Computed values

We ran evGW0 on CsAlTe2 (No. 122) and found that its calculated band gap is 3.8 eV.
When CaY2O2 (No. 139) is calculated with hybrid DFT (HSE06), the calculated band gap is 0.0 eV.
We ran HSEsol on Mg9In2O12 (No. 12) and found that its calculated band gap is 5.1 eV.
We ran DFT (r2SCAN) on CaBiZnVO6 (Pnma) and found that its calculated band gap is 3.3 eV.
We ran hybrid DFT (HSE06) on K2Ba5Mg4Mn8As12 (No. 139) and found that its calculated band gap is 1.1 eV.
We ran hybrid DFT (HSE06) on Ga3Se2S (Cmcm) and found that its calculated band gap is 2.1 eV.
We ran hybrid DFT (HSE06) on PbNb2Mo4S12 (Pnnm) and found that its calculated band gap is 1.4 eV.
We ran hybrid DFT (HSE06) on Cs3SbO4 (No. 59) and found that its calculated band gap is 4.5 eV.
When chalcopyrite ZnGeP2 is calculated with HSE06 with spin-orbit coupling, the calculated band gap is 1.9 eV. As measured, it has a band gap of 2.2 eV (chalcopyrite, 298 K).
We ran hybrid DFT (HSE06) on Sr8Ga16S31 (No. 1) and found that its calculated band gap is 2.8 eV.
We ran hybrid DFT (HSE06) on LiBiO2(OH)2 (P21/c) and found that its calculated band gap is 2.4 eV.
We ran hybrid DFT (HSE06) on Mg2ZnBeTe4 (No. 31) and found that its calculated band gap is 2.8 eV.
We ran HSE06+D3 on Ba3SrTe4 (Pm-3m) and found that its calculated band gap is 2.2 eV.
We ran DD-r²SCANH with spin-orbit coupling on HfSn3O8 (No. 65) and found that its calculated band gap is 4.8 eV.
We ran hybrid DFT (HSE06) on In2GaAlAs4 (No. 160) and found that its calculated band gap is 0.8 eV.
When TlMg3Cd4Zn8Se16 (P-42m) is calculated with HSEsol, the calculated band gap is 0.4 eV.
We ran DFT (r2SCAN) on Ba2Sr4AlSiO9F (No. 82) and found that its calculated band gap is 5.3 eV.
We ran DFT (r2SCAN) on MgTiGa2B3 (No. 164) and found that its calculated band gap is 0.0 eV.
We ran hybrid DFT (HSE06) on Bi3SnTa3WO16 (No. 2) and found that its calculated band gap is 2.5 eV.
When GeSe (No. 40) is calculated with hybrid DFT (HSE06), the calculated band gap is 0.7 eV. When GeSe (Pnma) is measured, the band gap is 1.2 eV (optical).
We ran DFT (r2SCAN) on TcAl2 (No. 139) and found that its calculated band gap is 0.0 eV.
We ran r²SCAN+rVV10 on Ni2ScTe4 (P-3m1) and found that its calculated band gap is 0.0 eV.
We ran an optimally tuned hybrid with spin-orbit coupling on TlLu7Ge4O20 (No. 1) and found that its calculated band gap is 4.7 eV.
We ran r²SCAN+U on CuVO4 (C2/c) and found that its calculated band gap is 0.4 eV.
When Mg3ZnIn8S16 (No. 115) is calculated with an optimally tuned hybrid with spin-orbit coupling, the calculated band gap is 3.1 eV.
When NaAgGeF6 (No. 14) is calculated with hybrid DFT (HSE06), the calculated band gap is 4.8 eV.
When PbMg11Te12 (No. 156) is calculated with G0W0 with spin-orbit coupling, the calculated band gap is 2.4 eV.
When LiVO2(OH)2 (No. 15) is calculated with hybrid DFT (HSE06), the calculated band gap is 4.5 eV.
When CdGeAs2 (No. 26) is calculated with hybrid DFT (HSE06), the calculated band gap is 0.0 eV. In experiments on CdGeAs2 (phase not stated), the band gap is 0.53 eV (crystalline state, from electrical measurements).
When 24R-SiC is calculated with DFT (r2SCAN), the calculated band gap is 1.6 eV. In experiments on SiC (R3m), the band gap is 2.73 eV (24-layer polytype, the lowest indirect exciton gap, at an unstated temperature).
We ran hybrid DFT (HSE06) on NaLiAc2O2Te2 (No. 49) and found that its calculated band gap is 3.2 eV.
We ran hybrid DFT (HSE06) on MoO3 (No. 189) and found that its calculated band gap is 3.2 eV. When MoO3 (orthorhombic layered, Pnma) is measured, the band gap is 3.0 eV.